DFT results

r2SCAN gives CdHgLa in P6/mmm an atomic volume of 26.8 Å^3/atom.
HSE06 predicts that bismuth tantalate (BiTaO4) in I4_1/amd has a calculated min. direct gap of 4.48 eV. Experiment gives BiTaO4 (P-1) a band gap of 3.06 eV (powder, UV-vis diffuse reflectance).
HSE06 predicts that SnHgSrBa in F-43m has a calculated energy band gap of 0.39 eV.
r²SCAN+rVV10 predicts that PbKIO6 in P312 has a calculated energy band gap of 2.09 eV.
an optimally tuned hybrid (PBE-based, with a spin-orbit correction) predicts that TlTeF5 in P1 has a calculated difference between the minimum direct gap and the fundamental gap with the optimally tuned hybrid functional of 0.40 eV.
r2SCAN gives neodymium oxide (Nd2O3) in Pmma an atomic volume of 15.6 Å^3/atom. In the lab, Nd2O3 (P321) shows a volume of 15.35 Å³/atom (diffraction).
vdW-DF3-opt2 gives CuSeS in P2_13 a ΔHf of -0.14 eV/atom.
r2SCAN gives Y2CaSe4 in P2/m a r2SCAN electronic dielectric constant of 5.89.
PBE predicts that Nb3Ti2 in C2/m has a rigidity modulus of 30 GPa and a Young's modulus E of 85 GPa.
r2SCAN gives YB3C3 in R-3c a magnetic moment per atom of 0.00 μB/atom.
HSE06 gives Fe2MnS4 in Pc a magnetic moment per atom of 0.00 μB/atom.
PBE predicts that YAgS2 in R-3m has a magnetic moment per atom of 0.00 μB/atom.
r²SCAN+U gives Li5Mn4O10 in P1 a calculated min. direct gap of 0.77 eV.
r2SCAN gives Hf9Ni4Ge in P63/mmc a magnetic moment per atom of 0.00 μB/atom.
r²SCAN+rVV10 predicts that α-sodium aluminate has a bulk modulus of 153 GPa.
r2SCAN gives NbMgNa3O5 in P-1 a ΔHf of -2.51 eV/atom.
r²SCAN+D4 predicts that Hg2P2Se6 in C2/c has an atomic volume of 25.8 Å^3/atom. In experiments on it, the volume is 25.06 Å³/atom (diffraction).
r2SCAN predicts that AlPt2Ca2 in C2/c has a magnetic moment per atom of 0.00 μB/atom.
r2SCAN gives Rb2O2 in P63/mmc (no spin) a ΔHf of -1.06 eV/atom. When Rb2O2 (Immm) is measured, the formation enthalpy is -472 kJ/mol (298 K).
RPBE against the same mixture predicts that Y2Rh3Si in R-3m (compare: mixture) has an energy above the competing-phase mixture (RPBE) of 26 meV/atom.
r²SCAN+rVV10 gives bismuth oxysulfide (Bi2O2S) in Amm2 an atomic volume of 18.9 Å^3/atom.
r²SCAN+rVV10 predicts that Tl4RbCl5 in Pmn2_1 has an atomic volume of 31.8 Å^3/atom.
r2SCAN predicts that Mg6Ti8Nb4N17 in I41/a (no spin) has an atomic volume of 10.2 Å^3/atom.
r²SCAN+D4 gives WO3 in P63 a ρ of 8.09 g/cm^3 and a decomposition energy (negative if stable) of 57 meV/atom. Experiment gives WO3 (P21/c) a density of 7.16 g/cm³ (specific gravity).
r2SCAN predicts that SnCdCs2 in Cmcm (spin polarisation off) has a ΔHf of -0.30 eV/atom.
PBE predicts that manganese(II) chloride (MnCl2) in R-3m has a ΔHf of -1.11 eV/atom. Experimentally, it has a formation enthalpy of -481.3 kJ/mol (scacchite, 298.15 K).
r2SCAN gives K2Cd(N3)4 in C2 a ρ of 2.44 g/cm^3, a decomposition energy (negative if stable) of 220 meV/atom and a crystal binding energy relative to isolated atoms of 3.91 eV/atom.
r²SCAN+U predicts that VCoO3 in P-1 has a ρ of 5.21 g/cm^3.
r2SCAN predicts that InAgF4 in I4_1/a has a ρ of 6.10 g/cm^3, a decomposition energy (negative if stable) of 65 meV/atom and a crystal binding energy relative to isolated atoms of 3.65 eV/atom.
BEEF-vdW gives A-type lanthanum oxide a ΔHf of -3.46 eV/atom. Experimentally, La2O3 (P-3m1) has a formation enthalpy of -1795 kJ/mol, or -3.7207 eV/atom.
PBE gives Ir3HfB in Pm-3m a magnetic moment per atom of 0.00 μB/atom.
r²SCAN+rVV10 gives calcite lutetium borate a magnetic moment per atom of 0.00 μB/atom.